Computed values

With PET-OMat-S (machine-learned potential), we obtain for La3Tl3S3Te2Se (space group Cm) a cell volume per atom of 33 Å3/atom.
With LDA+U, we obtain for La2Si2O7 (space group C2/m) a cell volume per atom of 14 Å3/atom. Experiment gives La2Si2O7 (P-1) a volume of 13.17 Å³/atom (diffraction).
With N12, we obtain for In<sub>3</sub>BN<sub>2</sub>P<sub>2</sub> (space group No. 6) a cell volume per atom of 16 Å3/atom.
Calculations on NaLa<sub>2</sub>TaO<sub>6</sub> (space group No. 14) (uniaxially strained by +1% along [100]) with PET-MAD-S 1.6 (machine-learned potential) yield a cell volume per atom of 14 Å3/atom.
With HISS, we obtain for Sr<sub>2</sub>ZnGa<sub>3</sub>Al<sub>4</sub> (space group No. 115) a cell volume per atom of 21 Å3/atom.
Calculations on BeCu2BrCl3 (space group Cm) (-1.6% biaxial strain in the (010) plane) with GFN1-xTB (tight binding) yield a cell volume per atom of 22 Å3/atom.
With HSE06, we obtain for Sr<sub>2</sub>LuFeO<sub>6</sub> (space group No. 225) (remark: not the ground state) a cell volume per atom of 13 Å3/atom.
With r2SCAN+D3(BJ), we obtain for NbW (space group Cmmm) a cell volume per atom of 17 Å3/atom.
With LDA, we obtain for ordered K<sub>0.5</sub>Rb<sub>0.5</sub>O (space group No. 44) a cell volume per atom of 19 Å3/atom.
Calculations on wurtzite GaAs (space group No. 186) with r2SCAN+D3(BJ)-ATM yield a cell volume per atom of 22 Å3/atom. In experiments on GaAs (F-43m), the volume is 22.59 Å³/atom (diffraction).
With LDA, we obtain for AgIn<sub>2</sub>NiBiSb (space group No. 5) a cell volume per atom of 21 Å3/atom.
With PET-OMat-S (machine-learned potential), we obtain for PbSnSeTe (space group P2/m) a cell volume per atom of 32 Å3/atom.
With vdW-DF-cx, we obtain for Hf<sub>5</sub>Ni<sub>3</sub> (space group No. 123) a cell volume per atom of 17 Å3/atom.
Calculations on ordered RbBeBr<sub>0.5</sub>Cl<sub>2.5</sub> (space group No. 8) with r2SCAN yield a cell volume per atom of 28 Å3/atom.
With SCAN, we obtain for NaBeP (space group No. 187) a cell volume per atom of 17 Å3/atom.
Calculations on MgTaZn<sub>2</sub> (space group No. 225) with r2SCAN yield a cell volume per atom of 16 Å3/atom.
With r2SCAN+rVV10, we obtain for gray As (space group R-3m) (-3% uniaxial strain along [11-20]) a cell volume per atom of 22 Å3/atom. In experiments on unstrained As (R-3m), the volume is 21.52 Å³/atom (299 K, diffraction).
Calculations on ZrPdTe<sub>4</sub> (space group No. 164) with PBEsol yield a cell volume per atom of 27 Å3/atom.
Calculations on Cs2HgI (space group Cmcm) with r2SCAN+SOC yield a cell volume per atom of 56 Å3/atom.
Calculations on D022 VAl<sub>3</sub> (space group No. 139) with TM yield a cell volume per atom of 14 Å3/atom.
Calculations on ordered CdSe<sub>0.75</sub>Te<sub>0.25</sub> (space group No. 160) with optB88-vdW yield a cell volume per atom of 31 Å3/atom.
Calculations on BaPt (space group No. 194) with r2SCAN yield a cell volume per atom of 31 Å3/atom. Measurements on it find a volume of 30.01 Å³/atom (293 K, diffraction).
Calculations on ordered Zr<sub>0.25</sub>Ti<sub>0.75</sub>N (space group No. 47) with r2SCAN yield a cell volume per atom of 10 Å3/atom.
With optPBE-vdW, we obtain for HfSn2GeO8 (space group Cmm2) a cell volume per atom of 12 Å3/atom.